Computed values

rhombohedral Nb2Cr2C3 (#166), (0001) surface plane; PET-MAD, on structures that it relaxed and DFT didn't (remark: on (0001), next to Cr); dissociation barrier of adsorbed H2O (MLIP, on MLIP-relaxed structures) 0.51 eV; ETS for H2O dissociation (relaxed and evaluated with an ML potential) -0.19 eV; E_ads(dissociated H2O, adjacent fragments, MLIP//MLIP) -2.17 eV
orthorhombic SrAg2Ga (#62), (110) surface plane; r²SCAN; specific surface energy 0.73 J m-2
tetragonal FeBe16Sn7Ge8As32 (#81); r²SCAN; compression modulus 72 GPa
monoclinic CuMgInTe3 (#8); r²SCAN; compression modulus 44 GPa
Y8Sc7SbO24 (P-1); r2SCAN0; formation energy from the elements -3.70 eV per atom
trigonal HgZn7Ge8Te8O48 (#149); r2SCANh; mean atomic volume 10.9 A^3/atom
AgPSe (Pnma), (100) surface; r²SCAN; vacuum work function 4.55 eV
rock-salt CaS (#225); HSE06; mean atomic volume 23.1 A^3/atom [lab value: volume 23.03 Å³/atom (diffraction)]
Na2SnSe3 (P21/c); r2SCAN+rVV10; mean atomic volume 27.3 A^3/atom
tetragonal AgCuHgSnTe4 (#82), (121) surface plane; r²SCAN; specific surface energy 0.33 J m-2
orthorhombic Ba4Ga6O13 (#45); HSE06 with spin-orbit coupling where it matters, at 300 K; HSE06 electron DOS mass 0.39 m₀
cubic TiRh3 (#221); r2SCAN with the RPA's correction; RPA-corrected average energy of a set of vacancies 2.72 eV
Heusler-type Mn3Si; r²SCAN; G 83 GPa; Young's modulus 217 GPa
cubic La3Ni6Ga2 (#229); r²SCAN; mass per unit volume 8.06 g/cm3; formation energy with respect to competing phases 55 meV atom⁻¹; cohesion energy 4.52 eV per atom; density of states at the Fermi level 0.65 per eV per atom
orthorhombic Pd3Cu13 (#38); r²SCAN; theoretical band gap 0.00 eV
tetragonal Ba4Zr3O10 (#139); r²SCAN; high-frequency dielectric constant ε∞ (r2SCAN) 4.32
AgCuIn2S4 (I-4); r²SCAN; G 20 GPa; Young's modulus 55 GPa
tetragonal BaCu9Si4 (#140), (111) surface plane; r²SCAN; specific surface energy 1.39 J m-2
monoclinic Y4C7 (#14), carbon self-interstitial (C_i); r²SCAN; volume change on inserting one C atom 8.4 Å^3; net spin moment change of the simulation cell after inserting one carbon atom 0.00 μ_B
rhombohedral BaNiF6 (#166), start: r²SCAN; G₀W₀@r2SCAN; smallest direct quasiparticle gap from G0W0 on top of r2SCAN 5.10 eV; direct QP gap minus fundamental QP gap (G_0W_0 from r2SCAN) 0.02 eV
hexagonal Hf4SiN3 (#194), sulfur interstitial defect (S_i); r²SCAN; volume change on inserting one S atom 9.7 Å^3; net spin moment change of the simulation cell after inserting one sulfur atom 0.00 μ_B
tetragonal ZnBeTe2 (#122); r2SCAN+rVV10; mean atomic volume 25.1 A^3/atom
monoclinic Mg2Zr (#12); r²SCAN; theoretical band gap 0.00 eV
rhombohedral Cu2Cd3P10 (#160); r²SCAN; mean atomic volume 19.3 A^3/atom